Computed values

Crystal  Space group  Case  Functional  Remark  Result  expt.
filled skutterudite Fe4LaP12  -  Al incorporated on the Fe sublattice (Al_Fe), 12.5% Al-doped  LDA  doubtful  density of states N(E) averaged over approximately E_F ± 0.4 eV 0.149 states/eV per atom  -
Co2NiSi6  I4/mmm  -  LDA  -  density of states N(E) averaged over approximately E_F ± 0.2 eV 0.259 states/eV per atom  -
B2AlAsSb2  P3m1  (11-20) surface, 5.7 Å film  PBE  doubtful: it includes the strain energy of another functional's geometry  surface energy σ 0.9 J/m²  -
hexagonal molybdenum(IV) telluride  -  two-dimensional (2D) nanosheet, 3 ML  rVV10  -  electron effective mass 0.56 m0  -
Mg5ZnS6  P31m  -  PET-OMat-S (machine-learned potential)  -  mixing enthalpy with respect to P63mc ZnS and P63mc MgS 5.629 meV/atom  -
fcc nickel(311) slab  -  9.5 Å thin film  LDA  -  magnetic moment per atom 0.7 μB/atom  -
CsCl-type AuY(110) slab  -  7.6 Å thin film  PBE  -  workfunction 3.3 eV  -
orthorhombic Ga3P2N  Cmc21  -  r²SCAN  -  E_f -0.5 eV atom⁻¹  -
rhombohedral CuCo(11-20) slab  R-3m  4.9 Å thin film  PBEsol  -  workfunction 4.5 eV  -
hexagonal CaKCO3F  P-6m2  neutral O vacancy (V_O), 28-atom simulation cell  HSE06@PBE  -  calculated maximum gap around the Fermi energy 4.644 eV; calculated electronic gap between occupied and empty levels 4.644 eV  -
trigonal Si3H  P-3m1  -  rev-vdW-DF2  -  lattice parameter a 3.857 Å; lattice parameter c 11.28 Å; theoretical density 1.948 g/cm^3; mean nearest-neighbour distance 1.934 Å; mean spacing of neighbouring layers 11.28 Å  -
TiSi2O6  C2  -  TPSS  doubtful: it includes the strain energy of another functional's geometry  E_f -2.9 eV atom⁻¹  -
cubic PbGe(110) slab  F-43m  6.8 Å thin film  LDA  -  surface energy σ 0.7 J/m²  -
tetragonal ordered PbS0.5Se0.5  P4/mmm  I incorporated on the Se sublattice (I_Se), 25% I-doped  PBEsol  -  calculated maximum gap around the Fermi energy 0.337 eV; calculated electronic gap between occupied and empty levels 0.000 eV  undoped PbS0.5Se0.5 (alloy, Fm-3m): band gap 0.33 eV (300 K)
cubic Cu2Ni(111) slab  Fm-3m  9.5 Å thin film  MEAM (force field)  -  surface energy σ 0.9 J/m²  -
Ru2Ir  -  (0001) film, about 13 Å thick ({111} on the underlying cubic axes)  PBEsol  -  workfunction 5.3 eV  -
tetragonal Nb2TaC3(001) slab  I4/mmm  20.2 Å thin film  PBE  -  workfunction 3.6 eV  -
B2 cobalt monoaluminide(110) slab  -  8.1 Å thin film  EAM (force field)  -  surface energy σ 1.2 J/m²  -
zinc blende ZnSe  F-43m  neutral Zn vacancy (V_Zn), supercell size: 32 atoms, chemical potential limit: Zn-rich  RPBE  doubtful: it includes the strain energy of another functional's geometry  defect formation energy 2.4 eV  -
monoclinic ordered W0.5Mo0.5S1.75Se0.25  Pm  two-dimensional (2D) nanosheet, thickness 1 layer  LDA  -  calculated minimum direct band gap 1.709 eV  -
orthorhombic NaSi2N3(110) slab  Cmc21  4.8 Å thin film  revTPSS  -  ionization potential 4.2 eV  -
tetragonal ZnAgTi2(110) slab  P4/mmm  4.0 Å thin film  LDA  -  magnetic moment per atom 0.4 μB/atom  -
tetragonal ScLaSi(100) slab  I4/mmm  6.5 Å thin film  SevenNet-0 (machine-learned potential)  -  surface energy σ 1.0 J/m²  -
rhombohedral ordered W0.25Mo0.75(0001) slab  R-3m  3.7 Å thin film  PBE  -  mean nearest-neighbour distance 2.466 Å; distance between the top and bottom atomic planes of the slab 2.404 Å; smallest interatomic separation 2.304 Å  -